First-principles data

M06-2X gives Mn₂La₂O₃Te₂ [No. 71] a calculated minimum direct energy gap of 5.192 eV and a maximum local spin moment of 4.561 μB.
HSE predicts that PbZrCaSrO₆ [No. 146] (uniaxial strain ∥ [11̄00]: +1.6%) has a calculated minimum direct energy gap of 3.994 eV.
TPSSh gives ordered K₀.₅Rb₀.₅TlO [No. 8] (biaxial ε∥ = -0.8%, (010) plane) a calculated minimum direct energy gap of 2.406 eV.
r2SCAN0+SOC predicts that chalcopyrite silver gallium disulfide has a calculated minimum direct energy gap of 3.227 eV. In the lab, AgGaS2 (I-42d) shows a band gap of 2.68 eV (chalcopyrite).
HISS predicts that lead metastannate [No. 63] has a calculated minimum direct energy gap of 4.183 eV. In the lab, PbSnO3 (Fd-3m) shows a band gap of 2.8 eV (powder, UV-vis diffuse reflectance).
PBEsol+D3(BJ) gives Al₅GaP₆ [No. 25] (in the unit cell of GaAl₅As₆) a calculated minimum direct energy gap of 1.610 eV.
GGA-PBEsol predicts that ReO3-type scandium(III) fluoride has a calculated minimum direct energy gap of 6.844 eV.
HSE gives AlHBr [No. 71] (in the unit cell of TlHBr) a calculated minimum direct energy gap of 2.477 eV.
GW (G0W0@r2SCAN) gives BaSiN₂ [No. 122] (biaxial ε∥ = +0.8%, (110) plane) a calculated minimum direct energy gap of 3.654 eV. Experimentally, unstrained BaSiN2 (Cmce) has an optical gap of 4.1 eV (roughly, at an unstated temperature).
vdW-DF-cx predicts that ordered Sc₀.₅In₀.₅N [No. 160] (uniaxial strain ∥ [0001]: -0.75%) has a calculated minimum direct energy gap of 1.417 eV.
r2SCAN+D3(BJ) gives ordered Mg₀.₇₅Zn₀.₂₅O [No. 47] a calculated minimum direct energy gap of 4.307 eV.
vdW-DF-cx predicts that Ru₂ZrSi [No. 225] has a calculated minimum direct energy gap of 0.346 eV.
HISS+SOC predicts that InNaRb₂F₆ [No. 87] (biaxial ε∥ = +2.4%, (110) plane) has a calculated minimum direct energy gap of 8.767 eV.
HSE06+D3 gives 1T-PtS2 [P-3m1] a calculated minimum direct energy gap of 1.716 eV.
WC predicts that cesium titanium(IV) chloride [No. 225] has a calculated minimum direct energy gap of 2.259 eV.
ωB97X gives ordered CdSe₀.₅Te₀.₅ [No. 160] (uniaxial strain ∥ [0001]: +2%) a calculated minimum direct energy gap of 4.878 eV.
GGA-PBEsol predicts that Mg2HgZnTe4 [P-4m2] has a calculated minimum direct energy gap of 0.975 eV.
r2SCAN50 predicts that RuTeSe [No. 31] has a calculated minimum direct energy gap of 3.808 eV.
HISS+SOC predicts that ordered BaSe₀.₂₅Te₀.₇₅ [No. 47] (3 GPa) has a calculated minimum direct energy gap of 2.146 eV.
WC gives Sc₂Te₂Se [No. 9] a calculated minimum direct energy gap of 0.517 eV.
r2SCANh gives AuScGe [No. 216] (uniaxial strain ∥ [111]: +1.6%, transverse dimensions constant) a calculated minimum direct energy gap of 1.171 eV.
HSE gives Zn₃TeS₂ [No. 24] (biaxial ε∥ = +1%, (001) plane) a calculated minimum direct energy gap of 1.979 eV.
HSE predicts that TlAgGeSe₄ [No. 82] (in the unit cell of AgInGeSe₄) has a calculated minimum direct energy gap of 1.145 eV.
HSE predicts that ordered Hf₀.₂₅Zr₀.₅Ti₀.₂₅O₂ [No. 111] has a calculated minimum direct energy gap of 5.135 eV.
HSE predicts that ordered In₀.₅Al₀.₅N [No. 26] has a calculated minimum direct energy gap of 2.515 eV. When In0.5Al0.5N (alloy, wurtzite, P63mc) is measured, the optical gap is 2.56 eV (film, sputtered on sapphire, degenerate n-type 10^20-10^21 cm-3, Burstein-Moss shifted).
HSE predicts that NaGeN [P63mc] has a calculated minimum direct energy gap of 3.041 eV.
HSE06+D3 gives AlInTe₃ [No. 11] (sheared by +2.4% between the [010] and [001] axes) a calculated minimum direct energy gap of 1.302 eV, a strain-induced change in total energy of 0.309 meV atom⁻¹ and a shear stress τ of 0.117 GPa.
GGA-PBEsol gives Al₂Be₂Si₂P₅N [No. 1] (uniaxial strain ∥ [100]: -3.6%, transverse dimensions constant) a calculated minimum direct energy gap of 0.742 eV.
GGA-PBEsol predicts that HgCu₂SiS₄ [No. 7] has a calculated minimum direct energy gap of 0.688 eV.
HSE gives Ca₄TeSF₄ [No. 12] a calculated minimum direct energy gap of 3.135 eV.
DD-PBE0 predicts that ordered NaMgP₀.₅As₀.₅ [No. 99] has a calculated minimum direct energy gap of 2.093 eV.
MN15 predicts that AlB₂N₃ [No. 44] has a calculated minimum direct energy gap of 6.497 eV.